DFT results

Calculations on CsLuS2 (P63/mmc) with r2SCAN yield an a-axis lattice constant of 3.997 Å, a c-axis length of 16.05 Å, a ρ_calc of 5.564 g/cm³ and a mean nearest-neighbor separation of 2.903 Å. Experiment gives it a = 3.98 Å.
With PBEsol, we obtain for Mo3TaC2N2 (P3m1) an a-axis lattice constant of 2.883 Å, a c-axis length of 11.40 Å, a ρ_calc of 10.54 g/cm³ and a mean nearest-neighbor separation of 2.172 Å.
Calculations on CaSnS2 (P4/mmm) with r2SCAN yield an a-axis lattice constant of 4.073 Å, a c-axis length of 5.755 Å, a ρ_calc of 3.878 g/cm³, a mean nearest-neighbor separation of 2.877 Å, a shortest S–neighbor distance in the first coordination shell of 2.877 Å and a longest S bond length in the first coordination shell of 2.880 Å.
Calculations on BaHgSe2 (Amm2) (-1% uniaxial strain along [100]) with r2SCAN yield an a-axis lattice constant of 4.356 Å, a lattice constant b of 11.69 Å, a c-axis length of 9.972 Å, a ρ_calc of 6.489 g/cm³, a mean nearest-neighbor separation of 2.735 Å and a shortest Se–neighbor distance in the first coordination shell of 2.482 Å.
Calculations on SnCdSiO5 (C2/c) with r2SCAN yield an a-axis lattice constant of 6.763 Å, a lattice constant b of 8.711 Å, a c-axis length of 7.271 Å, a ρ_calc of 5.771 g/cm³, a mean nearest-neighbor separation of 1.786 Å and a β angle of the conventional unit cell of 114.3 degrees.
With HSE06+D3, we obtain for selenium monosulfide (P1) (-1.5% biaxial strain in the (010) plane) an a-axis lattice constant of 4.533 Å, a lattice constant b of 4.690 Å, a c-axis length of 9.096 Å, a ρ_calc of 3.229 g/cm³, a mean nearest-neighbor separation of 2.141 Å and a shortest S–neighbor distance in the first coordination shell of 2.029 Å. In experiments on unstrained SeS (phase not stated), the density is 3.29 g/cm³.
With r2SCAN, we obtain for Al2Ag2La (I4/mmm) (-1.5% biaxial strain in the (110) plane) an a-axis lattice constant of 4.540 Å, a c-axis length of 10.31 Å, a ρ_calc of 6.389 g/cm³, a mean nearest-neighbor separation of 2.746 Å, a shortest Ag–neighbor distance in the first coordination shell of 2.619 Å and a longest Ag bond length in the first coordination shell of 2.619 Å.
Calculations on dicalcium cuprate (Immm) with r2SCAN yield an a-axis lattice constant of 3.248 Å, a lattice constant b of 3.784 Å, a c-axis length of 12.10 Å, a ρ_calc of 4.281 g/cm³, a mean nearest-neighbor separation of 2.046 Å and a shortest Ca–neighbor distance in the first coordination shell of 2.309 Å. Measurements on it find a = 3.259, b = 3.779, c = 12.239 Å (diffraction, on the paper's own axes) and a density of 4.28 g/cm³ (single crystal, directly measured density).
Calculations on LaAu2Zn2 (I4/mmm) (+1% uniaxial strain along [001]) with r2SCAN yield an a-axis lattice constant of 4.162 Å, a c-axis length of 12.05 Å, a ρ_calc of 10.56 g/cm³, a mean nearest-neighbor separation of 2.755 Å, a shortest La–neighbor distance in the first coordination shell of 3.263 Å and a longest La bond length in the first coordination shell of 3.263 Å.
With r2SCAN+D3(BJ), we obtain for Se2Cl (C2/m) an a-axis lattice constant of 12.57 Å, a lattice constant b of 3.570 Å, a c-axis length of 7.604 Å, a ρ_calc of 4.168 g/cm³, a mean nearest-neighbor separation of 2.522 Å and a β angle of the conventional unit cell of 115.4 degrees.
Calculations on Zn4ScCa (Pmmm) (+1% biaxial strain in the (001) plane) with r2SCAN yield an a-axis lattice constant of 3.372 Å, a lattice constant b of 4.436 Å, a c-axis length of 7.652 Å, a ρ_calc of 5.028 g/cm³, a mean nearest-neighbor separation of 2.678 Å and a shortest Ca–neighbor distance in the first coordination shell of 3.097 Å.
Calculations on YLiCl4 (C2/m) (+2% uniaxial strain along [010]) with HSE06+D3 yield an a-axis lattice constant of 13.61 Å, a lattice constant b of 3.990 Å, a c-axis length of 6.558 Å, a ρ_calc of 2.528 g/cm³, a mean nearest-neighbor separation of 2.608 Å and a shortest Li–neighbor distance in the first coordination shell of 2.627 Å.
With r2SCAN, we obtain for Cd4MgSeTe4 (R3m) an a-axis lattice constant of 4.566 Å, a c-axis length of 55.86 Å, a ρ_calc of 5.252 g/cm³ and a mean nearest-neighbor separation of 2.771 Å.
With r2SCAN, we obtain for BeMgSe2 (C2) an a-axis lattice constant of 5.475 Å, a lattice constant b of 5.474 Å, a c-axis length of 5.733 Å, a ρ_calc of 3.697 g/cm³, a mean nearest-neighbor separation of 2.352 Å and an average distance between Mg and its 4 nearest neighbours of 2.538 Å.
Calculations on Al4NbZr (F-43m) with r2SCAN yield an a-axis lattice constant of 7.363 Å, a ρ_calc of 4.859 g/cm³, a mean nearest-neighbor separation of 2.751 Å, a shortest Nb–neighbor distance in the first coordination shell of 3.053 Å and a longest Nb bond length in the first coordination shell of 3.188 Å.
Calculations on AuIrSr4 (P4/mmm) with PBEsol yield an a-axis lattice constant of 5.159 Å, a c-axis length of 7.364 Å, a ρ_calc of 6.268 g/cm³, a mean nearest-neighbor separation of 3.131 Å and an average distance between Ir and its 8 nearest neighbours of 3.112 Å.